With DFT (r2SCAN), we obtain for Sn2PbBa3O9 (P-3m1, No. 164) an atomic volume of 14.6 Å³/atom.
With r2SCAN+D3(BJ), we obtain for PtZrS3Te (P3m1, No. 156) (-0.5% biaxial strain parallel to (0001)) a strain energy of 0.588 meV per atom and an average of the two in-plane principal stresses (tension taken as positive) of -0.812 GPa.
Calculations on CrZnF6 (R-3, No. 148) (-2.4% [0001] uniaxial strain) with HISS yield a softest optical mode frequency at q = 0 (negative if unstable) of 84.09 cm-1.
Calculations on NiPtCo2Ru2 (P4/mmm, No. 123) with HLE17 (remark: doubtful) yield a magnetic moment of 0.36 μB/atom.
With SOGGA, we obtain for Ge5Si (I-4m2, No. 119) ((001) plane strained biaxially by +1.6%, remaining dimensions unchanged) a strain energy of 5.559 meV per atom and an average of the two in-plane principal stresses (tension taken as positive) of 2.621 GPa.
Calculations on Co3Fe5 (R32, No. 155) with r2SCAN+rVV10 yield a ΔEf of -0.04 eV atom⁻¹.
Calculations on Zn3Hg2S4Se (Imm2, No. 44) with DD-RSH-CAM yield a calculated smallest valence-to-conduction band gap at the same k-point of 1.796 eV.
With PET-MAD-S 1.6 (machine-learned potential), we obtain for Zr3Mg (Cmcm, No. 63) an atomic volume of 22.9 Å³/atom.
Calculations on Pb3SeTe2 (Immm) with GLLB-SC yield a calculated smallest valence-to-conduction band gap at the same k-point of 1.185 eV.
With DFT-PBEsol, we obtain for LaCuSb (P63/mmc) a (ρλ)_ab of 14.15 10⁻¹⁶ Ω m², a ρλ along the c-axis of 19.05 10⁻¹⁶ Ω m², a Poisson's ratio (Voigt–Reuss–Hill average) of 0.256, an isotropic aggregate VP of 4.410 km/s, a transverse acoustic velocity vT in polycrystalline form of 2.526 km/s and a θD from elastic constants of 290.3 K.
Calculations on HgMgS2 (P3m1) with PET-OMAD-S (machine-learned potential) yield a ΔEf of -0.80 eV atom⁻¹.
Calculations on La2Rh3Au (R-3m) with DFT-PBEsol yield a bulk modulus B0 of 145 GPa.
With LC-ωPBE, we obtain for Zn3Se2Te (Imm2, No. 44) a calculated E_gap of 6.69 eV.
With DFT (LDA), we obtain for ordered LaP0.5Sb0.5 (P4/mmm, No. 123) an atomic volume of 29.8 Å³/atom.
Calculations on WNb2CN2 (Amm2) with PET-OMat-S (machine-learned potential) yield an atomic volume of 11.0 Å³/atom.
With hybrid DFT (HSE06), we obtain for Sn2Pt (Pnnm, No. 58) an atomic volume of 23.2 Å³/atom. Measurements on Sn2Pt (Fm-3m) find a volume of 22.25 Å³/atom (diffraction).
With DFT (r2SCAN), we obtain for Hf5TiS6 (P-62m) (+2% biaxial strain in the (0001) plane, other dimensions held) a density of states within about 0.4 eV of the Fermi energy of 0.136 states/eV per atom, a strain energy of 13.98 meV per atom and an average of the two in-plane principal stresses (tension taken as positive) of 6.377 GPa.
With DFT-PBEsol, we obtain for TiVGe4 (C2/m, No. 12) a ΔEf of -0.29 eV atom⁻¹.
Calculations on Mo3Ru5 (P-6m2) with PET-OMAD-S (machine-learned potential) yield an atomic volume of 14.1 Å³/atom.
Calculations on HgNa2SiS4 (I-42m, No. 121) with DFT (r2SCAN) yield a softest optical mode frequency at q = 0 (negative if unstable) of 45.39 cm-1.
Calculations on AuC2N3 (Cmcm, No. 63) with HSE06+D3 yield an atomic volume of 15.2 Å³/atom.
With HISS, we obtain for ReNb2ZrS8 (P3m1, No. 156) (remark: doubtful) a magnetic moment of 0.16 μB/atom.
Calculations on AlCr (Pm-3m, No. 221) with SevenNet-l3i5 (machine-learned potential) (remark: not the ground state) yield an atomic volume of 13.3 Å³/atom.
With AM05, we obtain for MgHfO3 (magnesium hafnate) (R-3, No. 148) a softest optical mode frequency at q = 0 (negative if unstable) of 128.3 cm-1, an average high-frequency dielectric constant of 3.906, a polarization-averaged long-wavelength refractive index of 1.976 and a birefringence (ne − no) of -0.148.